{"formula": "Cu2Zn3", "sg": "Fdd2", "case": "(100) surface, 8.7 Å film", "xc": "HSEsol", "calculated energy band gap [eV]": 0.00}
{"formula": "rhombohedral yttrium molybdenum oxide (Y₆MoO₁₂)", "sg": "R-3, no. 148", "xc": "GGA-PBEsol", "GH [GPa]": 69.14, "Hill-averaged Young's modulus [GPa]": 180.3, "single-crystal elastic constant C11 [GPa]": 241.2, "single-crystal elastic constant C12 [GPa]": 123.3}
{"formula": "tetragonal Ba-Rh-Ag compound Ba₄Rh₂Ag", "sg": "I-42d, no. 122", "case": "Ag-site Cu, 1/4 substitution", "xc": "r2SCAN meta-GGA", "near-Fermi-level density of states (DOS, window half-width ≈ 0.4 eV) [states/eV per atom]": 0.487}
{"formula": "wolframite-type ScNbO4", "sg": "P2/c", "case": "Na substituting for Nb, 1 in 4", "xc": "r2SCAN meta-GGA", "ΔE_sub [eV]": 12.91}
{"formula": "monoclinic HfPt₄S₄Se₆", "sg": "Cm, no. 8", "xc": "r2SCAN+D3(BJ)", "lattice parameter a [angstrom]": 30.94, "unit-cell edge length b [angstrom]": 3.647, "c-axis length [angstrom]": 5.731}
{"formula": "tetragonal Zr₃GeO₈", "sg": "I-42m, no. 121", "case": "Zr-site Mg (8-fold site), 1/6 substitution", "xc": "DD-PBE0", "calculated widest band gap in the vicinity of the Fermi level [eV]": 4.597, "calculated HOMO-LUMO gap [eV]": 0.000, "net magnetic moment of the simulation cell (spin only) [Bohr magnetons]": 2, "largest local spin magnetic moment μ_spin [Bohr magnetons]": 0.230}
{"formula": "TiV2C2", "sg": "R-3m", "case": "(11-20) surface, 8.8 Å film", "xc": "r2SCAN+D3(BJ)", "specific surface energy [J/m2]": 3.97}
{"formula": "rhombohedral B₂PSb (11-20) surface", "sg": "R3m, no. 160", "case": "8.6 Å thin film", "xc": "HSE06 hybrid DFT", "calculated energy band gap [eV]": 0.87}
{"formula": "monoclinic ruthenium indium oxide (RuInO₄)", "sg": "P2/c, no. 13", "xc": "GGA-PBEsol", "remark": "not the ground state; doubtful", "bulk modulus B [GPa]": 173}
{"formula": "orthorhombic lanthanum palladium germanide (La₃PdGe₃)", "sg": "Imm2, no. 44", "case": "(100) facet, 10.6 Å thin film", "xc": "r2SCAN meta-GGA", "electron work function [eV]": 2.94}
{"formula": "tetragonal Co-Pd compound CoPd₃ (100) surface", "sg": "I4/mmm, no. 139", "case": "5.7 Å thin film", "xc": "r2SCAN meta-GGA", "near-Fermi-level density of states (DOS, window half-width ≈ 0.2 eV) [states/eV per atom]": 0.967, "spin polarization around the Fermi energy [%]": -57.14, "largest local spin magnetic moment μ_spin [Bohr magnetons]": 2.359}
{"formula": "tetragonal cobalt(II) telluride", "sg": "P4/nmm, no. 129", "case": "Co-site Ga, 1/16 substitution", "xc": "r2SCAN meta-GGA", "near-Fermi-level density of states (DOS, window half-width ≈ 0.4 eV) [states/eV per atom]": 0.853}
{"formula": "Y5IrRhO12", "sg": "C2", "xc": "r2SCAN meta-GGA", "remark": "doubtful", "ΔE_mix vs. C2/m Y₅Ir₂O₁₂ and C2/m Y₅Rh₂O₁₂ [meV/atom]": -8.860}
{"formula": "Hf2Ti2NiPd", "sg": "Pmn21", "xc": "AM05", "remark": "doubtful: it includes the strain energy of another functional's geometry", "heat of formation [eV/atom]": -0.34}
{"formula": "UPS", "sg": "P4/nmm", "case": "(100) surface, 3.7 Å film", "xc": "PBEsol+D4", "calculated energy band gap [eV]": 0.00, "measured": "bulk UPS (P4/nmm): band gap 0 eV (metallic, no gap)"}
{"formula": "tetragonal barium indium telluride (BaIn₂Te₄)", "sg": "I422, no. 97", "case": "(100) facet, 4.2 Å thin film", "xc": "HSE06 hybrid DFT", "specific surface energy [J/m2]": 0.17}
{"formula": "trigonal Au-Cu-In-Sn compound AuCuInSn₃", "sg": "P3m1, no. 156", "xc": "DFT-LDA", "near-Fermi-level density of states (DOS, window half-width ≈ 0.4 eV) [states/eV per atom]": 0.396}
{"formula": "InGa3Al2N6", "sg": "Pmm2", "case": "O substituting for N (site 4 of 4), 16.7% O", "xc": "r2SCAN meta-GGA", "lattice parameter a [angstrom]": 3.222, "unit-cell edge length b [angstrom]": 9.648, "c-axis length [angstrom]": 4.633, "mean distance between the dopant and its 4 nearest neighbours [angstrom]": 2.048, "relative variation of the volume per atom [%]": 2.941}
{"formula": "orthorhombic Y-Rh-Zn compound Y₂Rh₂Zn", "sg": "Immm, no. 71", "xc": "GGA-PBEsol", "near-Fermi-level density of states (DOS, window half-width ≈ 0.2 eV) [states/eV per atom]": 0.531}
{"formula": "monoclinic potassium beryllium oxide (K₂BeO₂)", "sg": "P2₁/c, no. 14", "case": "O-site Cl (next to 1 Be), 1/16 substitution", "xc": "GGA-PBEsol", "ΔE_sub [eV]": 2.79}
{"formula": "Sc3Cu", "sg": "Immm", "xc": "r2SCAN+D3(BJ)", "near-Fermi-level density of states (DOS, window half-width ≈ 0.2 eV) [states/eV per atom]": 0.997, "Fermi-surface average of vF [10⁵ m/s]": 2.473}
{"formula": "rhombohedral indium gallium aluminum nitride (In₂Ga₂Al₃N₇)", "sg": "R3m, no. 160", "case": "neutral vacant Al site (site 1 of 3), supercell of 42 atoms", "xc": "r2SCAN meta-GGA", "net magnetic moment of the simulation cell (spin only) [Bohr magnetons]": 3, "largest local spin magnetic moment μ_spin [Bohr magnetons]": 0.607}
{"formula": "monoclinic Fe-Pt-Co-Ni compound Fe₂PtCo₄Ni₂", "sg": "C2/m, no. 12", "xc": "MACE-MPA-0 (machine-learned potential)", "polycrystalline transverse sound velocity [km/s]": 2.932, "Debye characteristic temperature from elastic data [K]": 428.2}
{"formula": "tetragonal Sc-Ir-Sn compound Sc₃Ir₂Sn", "sg": "P4/mmm, no. 123", "xc": "GGA-PBEsol", "cell volume per atom [A^3/atom]": 18.3}